Calculated properties

[r2SCAN] tetragonal TlInSe2 (I4/mcm): ε_elec from r2SCAN = 8.43
[r2SCAN] S11V9 (C2/m): density ρ = 3.77 g/cc, ΔE vs. competing phases = 84 meV atom⁻¹, crystal binding energy relative to isolated atoms = 4.95 eV atom⁻¹
[PBEsol] Ba10Cu3La2N6O6 (Immm): G = 32 GPa, E = 85 GPa
[r2SCAN] AgCNb2 (P-3m1): density ρ = 8.35 g/cc, crystal binding energy relative to isolated atoms = 6.17 eV atom⁻¹, N(EF) = 0.541 per eV per atom
[HSE06] Al16CuGa7In8O48 (P2) (remark: the magnetic order is undecided): magnetization M = 0.03 μ_B/atom
[RPBE] A15 IrMo3, slab: large: RPBE-calculated oxygen adsorption energy ΔE_O* = -1.53 eV
[r2SCAN] Cu6PtO8 (Immm), (011) surface, slab: large: r2SCAN-calculated adsorption energy E_ads for H2O = -1.38 eV, r2SCAN-calculated adsorption energy E_ads for NH3 = -2.03 eV, E_ads(H2O) − E_ads(NH3) (r2SCAN) = 0.65 eV
[r2SCAN] HfO2 (Pbcn): G = 83 GPa, E = 217 GPa [lab value: HfO2 (P21/c): shear modulus 109.2 GPa (powder, sonic resonance at room temperature); HfO2 (monoclinic, P21/c): Young's modulus 240 GPa (298 K)]
[r2SCAN+rVV10] Ba2N4O5SrW2Zr (Cc): cell volume per atom = 14.2 Å³ per atom
[HSE06] AuCa2N (R-3m): computed smallest direct gap = 1.33 eV, computed Eg^SOC = 1.21 eV
[r2SCAN] CuGaSTe (Cc), (010) face: specific surface energy = 0.39 J m⁻²
[r2SCAN] Mg15Pt16 (P4/mmm), no spin: density ρ = 11.87 g/cc, crystal binding energy relative to isolated atoms = 4.61 eV atom⁻¹, N(EF) = 0.236 per eV per atom